| formula | symmetry | case | functional | remark | result | experiment |
|---|---|---|---|---|---|---|
| CdGa4Bi4S | R3m, #160 | - | PET-OMAD-S (machine-learned potential) | without LO-TO splitting | maximum zone-center phonon frequency (no LO-TO splitting) 304 cm⁻¹ | - |
| Zr5N2 | P-1, #2 | neutral interstitial O (O_i), 28-atom supercell | r²SCAN | - | largest host-atom relaxation distance 0.138 Å | - |
| In4Sb3AsSn4S4 | R3m, #160 | - | GGA-PBEsol | - | formation energy per atom -0.2 eV/atom | - |
| Sn2PbP2Se6 | P-3 | - | GGA-PBEsol | - | Voigt–Reuss–Hill shear modulus 9.97 GPa; polycrystalline Young's modulus (Hill) 27.52 GPa; C11 51.57 GPa; C12 34.80 GPa; C13 27.73 GPa; C33 60.00 GPa | - |
| Ti2Pt9Pd | P4/mmm, #123 | Co replacing Pt (Co_Pt) (site 3 of 4), 1 out of 18 | r²SCAN | - | electronic DOS in a window of about ±0.4 eV centered on the Fermi energy 0.668 states/eV per atom; spin polarisation near the Fermi level -4.95 %; maximum spin magnetic moment on a single atom 2.013 Bohr magnetons | - |
| Ti3MoC4 | I4/mmm, #139 | - | GGA-PBEsol | - | C33 635.9 GPa; C44 192.9 GPa; Poisson's ratio from the Hill-averaged bulk and shear moduli 0.204; longitudinal sound velocity vl (polycrystalline) 9.874 km/s; polycrystalline shear wave velocity 6.019 km/s; Debye characteristic temperature from elastic data 922.2 K | - |
| gamma-germanium nitride | - | Na replacing Ge (Na_Ge) (6-fold site), 1 out of 12 | r2SCAN+rVV10 | doubtful: it includes the strain energy of another functional's geometry | ΔE_sub 5.4 eV | - |
| La8RuIrPt2 | P2/m, #10 | neutral Ir on the Pt site (Ir_Pt), 24-atom supercell, referenced to the pure elements | HSE | doubtful: it includes the strain energy of another functional's geometry | E_f 0.5 eV | - |
| Zr3NbC2N2 | R-3m, #166 | (11-20)-oriented surface, film 8.1 angstroms in thickness | HSE | - | E_vac − EF 2.8 eV | - |
| NbPd3Zn2 | P4/mmm, #123 | (110)-oriented surface, film 6.0 angstroms in thickness | r2SCAN+rVV10 | - | electronic DOS in a window of about ±0.2 eV centered on the Fermi energy 0.536 states/eV per atom | - |
| Co5Te6 | R-3, #148 | (10-11)-oriented surface, film 5.4 angstroms in thickness | LDA | - | calculated bandgap energy 0.0 eV | - |
| HgZn3Te4 | Pm, #6 | - | revPBE0 | - | calculated maximum gap around the Fermi energy 2.109 eV; calculated HOMO-LUMO gap 2.109 eV | - |
| CaYAuSn | F-43m, #216 | (110)-oriented surface, film 7.8 angstroms in thickness | r2SCAN+SOC | doubtful | electronic DOS in a window of about ±0.2 eV centered on the Fermi energy 0.338 states/eV per atom | - |
| Sr3MgIn | Cmcm | (010) surface, 11.0 Å film | HSE | - | E_vac − EF 2.5 eV | - |
| NbZnGa | P4/nmm | (100) surface, 5.5 Å film | r²SCAN | - | E_vac − EF 4.5 eV | - |
| Al5P4As | Cm, #8 | - | HSE | - | unit-cell edge length a 12.93 Å; b-axis lattice constant 3.901 Å; c lattice constant 9.553 Å; theoretical density 2.642 g cm⁻³; avg. NN distance rNN 2.378 Å; conventional unit-cell parameter β 119.5 deg | - |
| CoCuAl | P2_1/m, #11 | (100)-oriented surface, film 7.7 angstroms in thickness | PBEsol+DMFT | - | maximum PM-phase persistent d-shell moment 1.065 Bohr magnetons; max. instantaneous d moment 1.609 Bohr magnetons; mass enhancement m*/m 3.168 | - |
| WMoSSe3 | Pm | sheet, 2 layers | LDA | doubtful | E_vac − E_VBM 5.6 eV | - |
| Ca2CoNi3P4 | P-4m2 | neutral Ca vacancy, 40-atom cell, from the pure elements | SevenNet-0 (machine-learned potential) | - | E_f 2.9 eV | - |
| HfSnS2Te2 | P3m1 | Bi substituting for Te (site 4 of 4), 1 in 12 | PET-OMat-S (machine-learned potential) | doubtful: it includes the strain energy of another functional's geometry | ΔE_sub 1.6 eV | - |
| ScHfRuNi | F-43m, #216 | Au replacing Ru (Au_Ru), 1 out of 8 | r²SCAN | - | electronic DOS in a window of about ±0.4 eV centered on the Fermi energy 0.666 states/eV per atom | - |
| double perovskite strontium aluminum tantalate | - | In replacing Al (In_Al), 1 out of 4 | BEEF-vdW | doubtful: it includes the strain energy of another functional's geometry | ΔE_sub 4.9 eV | - |
| Mg4CuIn | C2/c | (001) surface, 9.9 Å film | WC | - | electronic DOS in a window of about ±0.2 eV centered on the Fermi energy 0.411 states/eV per atom | - |
| kutnahorite (CaMnC2O6) | - | Ag replacing Ca (Ag_Ca), 1 out of 4 | GGA-PBEsol | - | calculated maximum gap around the Fermi energy 1.609 eV; calculated HOMO-LUMO gap 0.000 eV | - |
| Cu2Al2S3Te | C2, #5 | - | GGA-PBEsol | - | hole effective mass (harmonic mean over directions) 0.421 mₑ; Voigt–Reuss–Hill shear modulus 32.10 GPa; polycrystalline Young's modulus (Hill) 84.92 GPa; Poisson's ratio from the Hill-averaged bulk and shear moduli 0.323; longitudinal sound velocity vl (polycrystalline) 5.403 km/s; polycrystalline shear wave velocity 2.764 km/s | - |
| Ti2Ag | I4/mmm, #139 | Si replacing Ag (Si_Ag), 1 out of 9 | vdW-DF3-opt2 | doubtful: it includes the strain energy of another functional's geometry | ΔE_sub -0.5 eV | - |
| rock-salt MgSe | Fm-3m | Cr substituting for Mg, 1 in 16 | mBJ | - | net spin magnetisation per cell 4 Bohr magnetons; maximum spin magnetic moment on a single atom 3.692 Bohr magnetons | - |
| Ca3PdGa3Ge2 | P-62m, #189 | - | MS-PBEl | - | calculated bandgap energy 0.0 eV | - |
| Li2HOCl | P4mm, #99 | neutral H-site vacancy (V_H), 40-atom supercell | r2SCAN+SOC | - | net spin magnetisation per cell 1 Bohr magnetons; maximum spin magnetic moment on a single atom 0.727 Bohr magnetons; maximum on-site orbital magnetic moment (absolute value) 0.000 Bohr magnetons | - |
| YSeS | P1 | - | r²SCAN | - | Voigt–Reuss–Hill shear modulus 28.64 GPa; polycrystalline Young's modulus (Hill) 75.40 GPa; E_mix (ref. YS2 and YSe2, both C2/m) 22.69 meV atom⁻¹; Poisson's ratio from the Hill-averaged bulk and shear moduli 0.316; longitudinal sound velocity vl (polycrystalline) 4.888 km/s; polycrystalline shear wave velocity 2.533 km/s | - |
| Y6Bi5Te | C2/m, #12 | - | HISS | - | calculated bandgap energy 0.0 eV | - |
| BaMgF4 | Cmcm | - | HSE | - | calculated lowest direct band-gap energy E_dir 9.240 eV | BaMgF4 (Cmc21): optical gap = 9.5 eV (absorption onset from transmission and excitation spectra) |